When AlCu3LiSbO6 (space group P312) is calculated with HSE, the calculated band gap is 2.52 eV.
When the (11-23) surface of Ag2VO4 (space group R-3m) is calculated with r²SCAN, the surface energy is 0.59 J/m2.
We ran r²SCAN on Zr11Hf24Bi2Ge11O96 (space group P1) and found that its density is 8.42 g/cm³.
When ottemannite tin sesquisulfide (space group Pnma) is calculated with HSE06 with spin-orbit coupling, the calculated band gap is 1.23 eV. As measured, Sn2S3 (Pnma) has a band gap of 1.1 eV.
We ran r²SCAN on Mg4Li3NaSb4O16 (space group C2) and found that its formation energy is -2.14 eV/atom.
We ran r2SCAN+rVV10 on SnGe6(3-1-24) (space group R-3) and found that its surface energy is 1.20 J/m2.
We ran r²SCAN on hafnium titanate (space group P2_12_12) and found that its bulk modulus is 219 GPa. In experiments on HfTiO4 (columbite-type (alpha-PbO2), disordered cations, Pbcn), the bulk modulus is 147 GPa (ceramic, 300 K, high-pressure x-ray diffraction).
When In2CuAgTe4 (space group I-42m) is calculated with r2SCAN+rVV10, the calculated least direct gap is 0.22 eV.
We ran GW (G0W0@r2SCAN) on BaCaBe4N4 (space group P4/nbm) (start: r²SCAN) and found that its calculated band gap is 3.21 eV.
When IrCu6O8 (space group Immm) is calculated with r²SCAN, the volume is 11.4 Å³/atom.
When Ti4Ge3 (space group I-43d) is calculated with GGA-PBEsol, the bulk modulus is 138 GPa.
When TiScY2Ge2 (space group Pccm) is calculated with r²SCAN, the formation energy is -0.81 eV/atom.
When Th2YCN2 (space group P-3m1) is calculated with r²SCAN, the shear modulus is 93 GPa and the Young's modulus is 236 GPa.
We ran r²SCAN on interstitial H in Os2B3 (space group P63/mmc) and found that its binding energy of one added H atom is -1.81 eV, its volume that one added H atom takes up is 3.8 Å³ and its change of the cell's net moment with one H atom added is 0.00 μB.
When Cr8GaTe16 (space group P-3m1) is calculated with r2SCAN+rVV10, the formation energy is -0.37 eV/atom.
When AuPt5Ni26Ge31B(011) (space group Pm) (slab: large) is calculated with r²SCAN, the adsorption energy of H2O by r2SCAN is -0.40 eV, the adsorption energy of NH3 by r2SCAN is -0.79 eV and the adsorption energy of H2O less that of NH3 by r2SCAN is 0.39 eV.
When Sc3O (space group P-3m1) is calculated with SCAN (remark: the magnetic order is undecided), the largest atomic moment is 0.49 μB, the magnetisation is 0.02 T, the size of the spin polarisation at Fermi level is 1 % and the lead of parallel spins over the best other order is -1 meV per magnetic atom.
When Mg3AsN (space group I4/mcm) is calculated with r²SCAN, the volume is 14.8 Å³/atom.
We ran r²SCAN on Ga5BeMg3 (space group P321) and found that its formation energy is -0.09 eV/atom.
We ran r2SCAN+U on tungsten trioxide (space group Cc) and found that its density is 5.70 g/cm³ and its energy above competing phases is 25 meV/atom. In the lab, WO3 (P21/c) shows a density of 7.16 g/cm³.
When Hf2Sc2Y2RbB10O2 (space group P-6m2) is calculated with r²SCAN, the share of the equilibrium shape on its main form of face is 81 % and the elongation of the equilibrium shape is 1.
We ran the study of a defect (r2SCAN, against HSE06's band edges) on an O vacancy (V_O) in HfY2O5 (space group Pnma) and found that its mid-gap formation energy of an O vacancy at the oxygen-poor limit is -2.35 eV.
When PtReN2 (space group P-6m2) is calculated with r²SCAN, the volume is 11.1 Å³/atom.
We ran r2SCAN with the RPA's correction on a neutral N vacancy in Mo2N (space group I41/amd) and found that its energy of a vacancy of N with the RPA's correction is 0.39 eV.
When Rh2ThBa (space group P-6m2) is calculated with r²SCAN, the formation energy is -0.55 eV/atom.
When Nb2Ga2Sr3BaO12(111) (space group P4_2/mcm) is calculated with r²SCAN, the surface energy is 1.40 J/m2.
We ran r²SCAN on MgTb (space group Pm-3m) and found that its density is 5.54 g/cm³, its energy above competing phases is -22 meV/atom and its states at Fermi level is 1.31 per eV per atom.
When vanadyl arsenate (space group Cc) is calculated with r²SCAN, the shear modulus is 37 GPa and the Young's modulus is 90 GPa.
When ScAuZn2O4 (space group P-3m1) (start: r²SCAN) is calculated with G0W0@r2SCAN, the least direct gap by G0W0 from r2SCAN is 3.55 eV and the excess of the least direct gap over the band gap by G0W0 from r2SCAN is 1.12 eV.
We ran r2SCANh on Pb8Ti15TcO39N (space group Cm) and found that its formation energy is -2.68 eV/atom.
When Ta3TiCd3TlO14 (space group R-3m) is calculated with r2SCAN+rVV10, the density is 8.26 g/cm³, the energy above competing phases is 3 meV/atom and the cohesive energy is 5.93 eV/atom.
When MoNb2Ge2(201) (space group P4/mbm) is calculated with r²SCAN, the work function is 4.54 eV.